{"compound": "CaTiO3", "space_group": "P4mm", "method": "HSE06", "theoretical E_g^dir [eV]": 4.512, "measured": "CaTiO3 (orthorhombic perovskite, Pnma): smallest direct gap 3.5 eV (Gamma-Gamma, approximate)"}
{"compound": "K3NaLi4S4", "space_group": "P-43m", "system": "same cell size and shape as NaAg3Li4S4", "method": "WC", "theoretical E_g^dir [eV]": 3.599}
{"compound": "rock-salt GaN", "space_group": "Fm-3m", "method": "PBE", "theoretical E_g^dir [eV]": 2.792, "measured": "GaN (P63mc): band gap 3.39 eV (bulk)"}
{"compound": "GeSn2ZnO4", "space_group": "Imm2", "system": "P = 3 GPa", "method": "rev-vdW-DF2", "theoretical E_g^dir [eV]": 1.634}
{"compound": "otavite (CdCO3)", "space_group": "R-3c", "system": "biaxially strained by +4.5% in the (0001) plane", "method": "HSE06@PBE", "theoretical E_g^dir [eV]": 5.122}
{"compound": "Cd3S2Te", "space_group": "P3m1", "system": "under biaxial strain of -3% in the (0001) plane, other dimensions fixed", "method": "HSE06", "theoretical E_g^dir [eV]": 0.516}
{"compound": "In5GaSe6", "system": "two-dimensional structure", "method": "PBE+D3(BJ)", "theoretical E_g^dir [eV]": 1.689}
{"compound": "Cd3S2Se", "space_group": "Cm", "method": "PBE0@PBE", "theoretical E_g^dir [eV]": 2.424}
{"compound": "h-BN", "space_group": "P63/mmc", "system": "+1.2% uniaxial strain along [1-100]", "method": "HSE06@PBE", "theoretical E_g^dir [eV]": 4.793, "measured": "BN (hexagonal (h-BN), P63/mmc): smallest direct gap 6.4 eV (film, 300 K, photocurrent spectroscopy)"}
{"compound": "monoclinic HfO2", "system": "biaxially strained by +1% in the (001) plane", "method": "PBE", "theoretical E_g^dir [eV]": 4.138, "measured": "unstrained HfO2 (monoclinic, P21/c): smallest direct gap 5.61 eV (powder, 300 K, diffuse reflectance)"}
{"compound": "Al4TeSe2S", "space_group": "P3m1", "system": "shear strain of +1.5% between the [1-100] and [11-20] directions", "method": "r2SCAN+D4", "theoretical E_g^dir [eV]": 1.796}
{"compound": "In4YSc3N8", "space_group": "P3m1", "system": "-3% biaxial strain in the (11-20) plane", "method": "LAK", "theoretical E_g^dir [eV]": 1.348}
{"compound": "Mo2SSe2Te", "space_group": "P2_1/m", "method": "HSE06@PBE", "theoretical E_g^dir [eV]": 1.762}
{"compound": "ordered ZnS0.5Se0.5", "space_group": "P3m1", "system": "biaxially strained by +2% in the (0001) plane", "method": "PBE", "theoretical E_g^dir [eV]": 1.371}
{"compound": "ScAlO3", "space_group": "Cm", "method": "r2SCAN", "theoretical E_g^dir [eV]": 4.746}
{"compound": "Al8Te2Se5S", "space_group": "P3m1", "method": "HSE06@PBE", "theoretical E_g^dir [eV]": 2.016}